Computed values

## LiNbO3 (C2/m, No. 12)
HSE06@PBE results
calculated smallest direct gap: 5.703 eV
experiment: LiNbO3 (R3c): smallest direct gap 4.12 eV (optical absorption)

## TiW2HfSi4 (Pmm2, No. 25), ε_biax = -1.2% in the (001) plane
DFT-LDA results
volume: 14.9 Å³/atom

## HgMnSe2 (R3m, No. 160)
SCAN results
largest spin moment on one atom: 4.449 μB

## CoCu3Al5 (P2/m, No. 10), under an applied pressure of 6 GPa
DFT (PBEsol) results
remark: doubtful
largest spin moment on one atom: 0.066 μB

## Ir4GeSi (R-3m, No. 166)
PET-OMat-S (machine-learned potential) results
lowest optical phonon at the zone centre (negative if imaginary): 73.93 cm⁻¹

## HfZrCN (R3m, No. 160), -2.4% biaxial (0001) strain at constant perpendicular cell length
MACE-MPA-0 (machine-learned potential) results
energy relative to the unstrained cell: 31.05 meV/atom
mean in-plane stress, positive in tension: -17.87 GPa

## B1 AgBr, ε_biax = +1% in the (111) plane
r2SCAN meta-GGA results
mean electron mass: 0.22 m_e
experiment: unstrained AgBr (Fm-3m): electron mass 0.29 m_e (polaron)

## Bi2S3 (R-3m, No. 166)
optB88-vdW results
calculated smallest direct gap: 0.624 eV
experiment: Bi2S3 (Pnma): smallest direct gap 1.7 eV (electrodeposited film)

## MgZnGe2O6 (R3, No. 146)
SevenNet-l3i5 (machine-learned potential) results
bulk modulus: 161 GPa

## AgMn3F10 (Fddd, No. 70)
PBE+U results
volume: 14.6 Å³/atom

## Al4PAs2Sb (R3m, No. 160), under uniaxial strain of +1% in the [0001] direction, other dimensions fixed
r2SCAN meta-GGA results
calculated band gap: 0.70 eV

## NiAl2 (P-3m1), -1.6% uniaxial strain along [0001]
rev-vdW-DF2 results
lowest optical phonon at the zone centre (negative if imaginary): 173.7 cm⁻¹

## B2 RuAl (Pm-3m), -3% biaxial strain in the (001) plane
DFT (PBEsol) results
density of states within about 0.2 eV of the Fermi level: 0.728 states/eV per atom
mean Fermi velocity: 5.863 10⁵ m/s
energy relative to the unstrained cell: 27.95 meV/atom
mean in-plane stress, positive in tension: -11.42 GPa

## vacancy-ordered double perovskite Rb2SnBr6 (Fm-3m, No. 225)
DFT (PBEsol) results
volume: 33.3 Å³/atom

## SnSi4Ge5 (I-4, No. 82)
r2SCAN meta-GGA results
lattice constant a: 8.929 Å
lattice constant c: 5.655 Å
density: 4.377 g/cm³
mean distance to the nearest neighbour: 2.423 Å
shortest distance from Sn to its first shell of neighbours: 2.617 Å
longest distance from Sn to its first shell of neighbours: 2.617 Å

## SrZrO3 (Imma, No. 74)
DFT (PBE) results
calculated smallest direct gap: 3.595 eV

## ScNbB2 (Pmc21)
r2SCAN meta-GGA results
lattice constant a: 3.152 Å
lattice constant b: 4.885 Å
lattice constant c: 6.383 Å
density: 5.389 g/cm³
mean distance to the nearest neighbour: 2.137 Å

## CuPt-ordered GaAlAs2, uniaxially strained by -1.5% along [0001]
PET-OMat-S+D3(BJ) (machine-learned potential) results
volume: 22.7 Å³/atom

## WReS2Se2, 2D sheet
WC results
remark: doubtful
work function: 4.11 eV

## MgS (P63mc, No. 186), ε_biax = +3% in the (0001) plane
PET-MAD-S 1.6 (machine-learned potential) results
volume: 23.5 Å³/atom
experiment: unstrained MgS (Fm-3m): volume 17.61 Å³/atom (diffraction)

## PdCoGaAl (P4mm)
DFT (PBE) results
volume: 13.3 Å³/atom

## WMoS4, 2D sheet
HSE06 hybrid DFT results
remark: doubtful: the step to a band edge, which was taken from another method's bands, may not hold here
calculated smallest direct gap: 0.253 eV

## MgAl2ZrO6 (R32, No. 155)
DFT (PBE) results
hole mass (harmonic mean over directions): 0.866 m_e

## HfZr2WF12 (R-3m)
DFT-LDA results
volume: 16.4 Å³/atom